First-principles data

At the PBEsol level, a Mo3N2(10-17) slab [R-3m] shows a surface energy of 2.86 J/m2.
At the HSE06 level, Eu4H9 [I4/mmm] shows a volume of 13.6 Å³/atom.
According to r2SCAN+D4, a GeSiTe3(10-12) slab [P-31m] has a surface energy of 0.25 J/m2.
According to r2SCAN, KAsO3 [P-1] has a volume of 17.6 Å³/atom. In experiments on KAsO3 (P21/c), the volume is 17.18 Å³/atom (100 K, diffraction).
According to r2SCAN, a Zn2CdSe3(22-1) slab [Cc] has a surface energy of 0.53 J/m2.
At the an optimally tuned hybrid with spin-orbit coupling level, ZnAg2SiTe4 [I-4] shows a calculated band gap of 1.57 eV.
According to the study of a defect (r2SCAN, along one configuration coordinate), a Zn dopant on an In site in In4GeS4 [Pa-3] has a width of the defect's emission band at half its height, at 300 K of 0.45 eV and a defect's Huang-Rhys factor of 34.5.
According to r2SCAN+rVV10, Ce4OsIr [C2/c] has a volume of 24.6 Å³/atom.
At the r2SCAN level, Ti4Li2O9 [P-3c1] shows a volume of 10.0 Å³/atom.
According to r2SCAN, Pb16Zn4Ti3GeNb8O48 [Cm] has a volume of 13.6 Å³/atom.
At the r2SCAN level, CaNH [I4mm] shows a density of 2.61 g/cm³, an energy above competing phases of 43 meV/atom and a cohesive energy of 3.95 eV/atom.
At the r2SCAN+rVV10 level, Sn2Hg3Ag4Se9 [Cm] shows an energy of formation of -0.25 eV/atom.
According to r2SCAN+rVV10, matlockite-type BaClF has a density of 4.63 g/cm³, an energy above competing phases of -59 meV/atom and a cohesive energy of 5.18 eV/atom. Experiment gives BaClF (P4/nmm) a density of 4.51 g/cm³ (tetragonal, 291 K).
At the r2SCAN level, the (20-21) surface of Ti3RhC2 [P63/mmc] shows a surface energy of 2.26 J/m2.
According to r2SCAN, Fe6MgGe6 [P6/mmm] has a largest atomic moment of 2.49 μB, a magnetisation of 0.00 T, a size of the spin polarisation at Fermi level of 0.00 % and a lead of parallel spins over the best other order of -32 meV per magnetic atom. When Fe6MgGe6 (P6/mmm) is measured, the ordered moment is 1.59 μB (for Fe, powder neutron diffraction).
At the r2SCAN level, IrB3 [P6_3/mmc] shows an energy of formation of -0.02 eV/atom.